First-principles data

| compound | space group | system | functional | remark | result | observed |
|---|---|---|---|---|---|---|
| Mg2ZnO3 | P-6m2, No. 187 | ε = +2.4% along [1-100], all other strain components zero | PBE | without LO-TO splitting | top optical phonon 566 cm⁻¹ | - |
| Ga2S2Te | I4_1md, No. 109 | +3.6% (001) biaxial strain, out-of-plane dimension fixed | PBEsol | doubtful | hole mass (harmonic mean over directions) 1.899 m_e | - |
| CoCu2Al6 | I4/mmm | at 3 GPa | PW91 | - | volume 16 Å³ per atom | - |
| TiNbO4 | Pmn2_1, No. 31 | -1.2% biaxial strain parallel to (100) | PBE | - | density of states within about 0.4 eV of the Fermi level 0.446 states/eV per atom | - |
| TaVCo2 | P4/mmm, No. 123 | using the TaVRu2 cell parameters | PBEsol | - | net moment 0.2 μB per atom | - |
| Sc2InGa3N6 | Pm, No. 6 | -0.75% biaxial strain parallel to (010) | PBEsol | - | longest distance from Sc to its first shell of neighbours 2.263 Å; strain normal to the (010) plane 0.447 % | - |
| MnFe2Ni9 | P4/mmm, No. 123 | - | PBEsol | - | density of states within about 0.4 eV of the Fermi level 0.775 states/eV per atom; spin polarisation near the Fermi level -40.70 %; largest spin moment on one atom 3.570 μB | - |
| SiWO4 | Cmmm, No. 65 | - | LDA | without LO-TO splitting | top optical phonon 909 cm⁻¹ | - |
| hcp titanium | - | - | PBEsol | without LO-TO splitting | top optical phonon 195 cm⁻¹ | - |
| TaNb3S8 | P2/m, No. 10 | -0.75% biaxial strain parallel to (001) | PBEsol | - | calculated band gap 0.0 eV | - |
| Mo2SeTe3 | - | 2D sheet, uniaxial strain εyy = +1%, y in-plane and ⊥ shortest lattice vector | HSE06 | - | calculated smallest direct gap 1.732 eV | - |
| hafnium zirconate | Pmmn, No. 59 | under 1.5 GPa pressure | PBEsol | - | lattice constant a 3.562 Å; lattice constant b 3.562 Å; lattice constant c 10.27 Å; density 8.505 g/cm³; mean distance to the nearest neighbour 2.067 Å; shortest distance from Hf to its first shell of neighbours 2.061 Å | - |
| A15 trivanadium silicide | - | under 12 GPa pressure | BLYP | - | lowest optical phonon at the zone centre (negative if imaginary) 51.98 cm⁻¹ | - |
| Sc3GaN4 | Cmmm, No. 65 | - | r²SCAN0 | - | calculated smallest direct gap 2.586 eV | - |
| FeNi2Ge | P4/mmm, No. 123 | -2% biaxial strain parallel to (001) | r2SCAN | not the ground state | density of states within about 0.2 eV of the Fermi level 0.565 states/eV per atom; mean Fermi velocity 3.893 10⁵ m/s; spin polarisation near the Fermi level -0.86 %; largest spin moment on one atom 2.628 μB | - |
| Ir3ZnN | Pm-3m, No. 221 | - | PBE | - | volume 13 Å³ per atom | - |
| silicon dioxide | Fddd, No. 70 | +0.5% biaxial strain parallel to (001) | BLYP | - | mean electron mass 0.66 electron masses | SiO2 (amorphous): electron mass 0.5 m_e (film, tunnelling effective mass, thermally grown thin oxide, Fowler-Nordheim tunnelling) |
| Mn2Co4GeSb | R-3m | -3% biaxial strain in the (0001) plane | LDA | - | strain normal to the (0001) plane 2.795 % | - |
| Rb2CuAsCl6 | P-3m1, No. 164 | - | PBEsol | - | calculated smallest direct gap 1.439 eV | - |
| MgZnO2 | P4/mmm | +3% biaxial strain in the (001) plane, other dimensions held | PBEsol | - | mean distance to the nearest neighbour 2.119 Å; shortest distance from Mg to its first shell of neighbours 2.119 Å; longest distance from Mg to its first shell of neighbours 2.188 Å | - |
| Hf3Si3N8 | P-6, No. 174 | - | MACE-MPA-0+D3(BJ) (machine-learned potential) | - | elastic constant C11 158.4 GPa; elastic constant C12 167.0 GPa; elastic constant C13 98.92 GPa; elastic constant C33 271.4 GPa; elastic constant C44 22.23 GPa | - |
| Mg2HgZnO4 | P4/mmm | - | MACE-MPA-0 (machine-learned potential) | - | bulk modulus 136 GPa | - |
| AlBNAs | P-6m2 | +1% biaxial strain in the (0001) plane, other dimensions held | SCAN | - | mean electron mass 0.27 electron masses | - |
| rhombohedral LN | R3c, No. 161 | - | PET-MAD-S 1.6 (machine-learned potential) | - | volume 11 Å³ per atom | volume 10.61 Å³/atom (293 K, diffraction) |
| GeSi2O6 | C222, No. 21 | under 6 GPa pressure | PBE+D3(BJ) | - | mean electron mass 0.56 electron masses | - |
| Sr4Mn2V2O9 | Fmmm, No. 69 | - | PBE+U | - | net moment 0.4 μB per atom | - |
| vanadium trioxide | Pnma, No. 62 | - | PBE | - | density 5.270 g/cm³; mean distance to the nearest neighbour 2.010 Å; lattice constant a 7.241 Å; lattice constant b 2.731 Å; lattice constant c 9.552 Å; mean distance from the V site to its 7 nearest neighbours 2.106 Å | V2O3 (R-3c): density 4.87 g/cm³ (293 K) |
| zirconium(IV) chloride | P2/c, No. 13 | under 2 GPa pressure | r²SCAN+D3(BJ) | doubtful | hole mass (harmonic mean over directions) 1.422 m_e | - |
| MoSi2-type Au2Al | - | under 4 GPa pressure | EAM (force field) | - | lowest optical phonon at the zone centre (negative if imaginary) 100.8 cm⁻¹ | - |
| PbGe4Se3Te2 | R3m, No. 160 | +2.4% biaxial strain parallel to (0001) | LDA | doubtful: the gap is so narrow that the bands may be inverted | hole mass (harmonic mean over directions) 0.128 m_e | - |
| Mn4Sb2O9 | Pbam, No. 55 | - | PBE+U | - | largest spin moment on one atom 4.250 μB | - |
| cubic perovskite BaMoO3 | - | +2% (110) biaxial strain, out-of-plane dimension fixed | rev-vdW-DF2 | doubtful: the k-mesh, or the interpolation on it, may be too coarse | density of states within about 0.2 eV of the Fermi level 0.421 states/eV per atom | - |